DFT results

Ti2CSi (space group P63/mmc) / HSE / volume 12.7 A^3/atom
Al3PAs2 (space group I-4m2), -2% biaxial strain in the (001) plane / PBEsol+D3 / energy relative to the unstrained structure 6.416 meV atom⁻¹ / mean in-plane stress (negative in compression) -2.402 GPa
L12 Mn₃Ge, biaxial ε∥ = -1%, (001) plane / PBEsol+SOC / density of electronic states g(E) within roughly 0.2 eV on either side of the Fermi level 1.211 states/eV per atom / maximum spin magnetic moment on a single atom 2.323 μ_B / largest absolute orbital contribution to an atom's magnetic moment 0.018 μ_B [experimental value: unstrained Mn3Ge (Pm-3m): ordered moment = 0.87 μB (powder, for Mn, saturation magnetisation per Mn)]
ZnAuPd (space group No. 107) / HSE12s (remark: doubtful: it relaxed to a cell whose proportions differ from the given one's by over 8%) / density of electronic states g(E) within roughly 0.2 eV on either side of the Fermi level 0.276 states/eV per atom / average Fermi velocity 10.20 10⁵ m/s / Voigt–Reuss–Hill shear modulus 31.07 GPa / VRH Young's modulus 86.61 GPa / C11 146.3 GPa / C12 130.9 GPa
AgScSe₂ (space group No. 156) / B3PW91 / calculated Eg^dir 2.777 eV
cubic boron phosphide, biaxial ε∥ = -1%, (110) plane / r²SCAN / energy relative to the unstrained structure 3.495 meV atom⁻¹ / mean in-plane stress (negative in compression) -4.699 GPa
ordered Sn₁.₅Si₁.₅Pb (space group No. 156), biaxial ε∥ = +0.5%, (101̄0) plane / PET-MAD-S 1.6+D3(BJ) (machine-learned potential) / lowest ω_opt(Γ) (< 0 if imaginary) 31.50 1/cm
tetragonal zircon bismuth orthovanadate / r²SCAN / lowest ω_opt(Γ) (< 0 if imaginary) 64.87 1/cm / direction-averaged lattice contribution to the thermal conductivity at 300 K 1.903 W/m·K / lattice thermal conductivity perpendicular to the c axis at 300 K 1.602 W/m·K / c-axis component of the lattice thermal conductivity tensor at 300 K 2.505 W/m·K / mean κ_lat of the monoisotopic crystal at T = 300 K 1.904 W/m·K [experimental value: BiVO4 (C2/c): thermal conductivity = 1.74 W/(m K) (polycrystal, 96% dense, 295 K, laser flash diffusivity with DSC heat capacity)]
ordered Cs₀.₅Rb₀.₅KS (space group No. 99) / r²SCAN / lowest ω_opt(Γ) (< 0 if imaginary) 39.97 1/cm
Fe₂As₂O₇ (space group No. 12) / DFT-LDA / density of electronic states g(E) within roughly 0.4 eV on either side of the Fermi level 0.499 states/eV per atom / degree of spin polarisation around EF -96.80 % / maximum spin magnetic moment on a single atom 3.355 μ_B
Al₄Pd₂Ir (space group No. 65) / r2SCAN+SOC / volume 15.2 A^3/atom
Y2ZrNiCu2Al3 (space group Amm2) / r²SCAN / room-temperature resistivity 58.6 micro-ohm cm
PtTaZr (space group No. 129) / r²SCAN / theoretical density 13.59 g/cc / avg. NN distance rNN 2.821 Å / a 3.195 Å / c 11.18 Å / ⟨dNN⟩ (Ta site, 14-fold coordination) 2.998 Å
SnPb₅S₄Se₂ (space group No. 164), biaxial ε∥ = +1.2%, (112̄0) plane / r²SCAN / εzz (z normal to the (112̄0) plane) -0.892 %
In4Al2AsPSb4 (space group C2) / GGA-PBEsol / Voigt–Reuss–Hill shear modulus 24.60 GPa / VRH Young's modulus 63.62 GPa / max. Γ phonon freq. (computed cell) 337.1 1/cm / excess enthalpy over a mechanical mixture of Imm2 In₂AlPSb₂ and Imm2 In₂AlAsSb₂ -0.658 meV atom⁻¹ / Hill-averaged Poisson ratio 0.293 / Vickers hardness HV from an empirical formula 3.715 GPa
Zn₅Mg₂STe₆ (space group No. 160) / PET-OMat-S (machine-learned potential) / formation energy per atom -0.60 eV atom⁻¹
PbHf₃ (space group No. 63) / SevenNet-0 (machine-learned potential) (remark: doubtful) / formation energy per atom -0.02 eV atom⁻¹
PdMn3B2 (space group Fmm2) / r2SCAN+rVV10 / density of electronic states g(E) within roughly 0.2 eV on either side of the Fermi level 0.693 states/eV per atom / degree of spin polarisation around EF -38.57 % / maximum spin magnetic moment on a single atom 3.224 μ_B
Rh5Sb3 (space group Cmmm) / PET-OMat-S (machine-learned potential) / Voigt–Reuss–Hill shear modulus 27.09 GPa / VRH Young's modulus 76.83 GPa / Hill-averaged Poisson ratio 0.418 / polycrystalline P-wave velocity 4.197 km/s / transverse sound velocity vt of the polycrystalline aggregate 1.575 km/s / Debye temperature ΘD from the average sound velocity 208.1 K
Ge13C (space group I-4m2) / GGA-PBEsol / Debye temperature ΘD from the average sound velocity 354.0 K
Pt₂VSe₄Te₂ (space group No. 12) / DFT-LDA (remark: doubtful: it includes the strain energy of another functional's geometry) / formation energy per atom -0.35 eV atom⁻¹
Al₆ZnY₂ (space group No. 12) / PET-MAD-S 1.6 (machine-learned potential) / compression modulus 74 GPa
SnCuNb₄ (space group No. 97) / HISS / density of electronic states g(E) within roughly 0.2 eV on either side of the Fermi level 0.551 states/eV per atom / Voigt–Reuss–Hill shear modulus 99.73 GPa / VRH Young's modulus 254.4 GPa / C11 284.2 GPa / C12 154.1 GPa / C13 121.8 GPa
Ga₂SeTe₂ (space group No. 44), biaxial ε∥ = +1%, (001) plane / HSE / calculated Eg^dir 1.904 eV [experimental value: unstrained Ga2SeTe2 (defect zincblende with ordered vacancy planes, F-43m): band gap = 1.22 eV (optical transmission and reflectance)]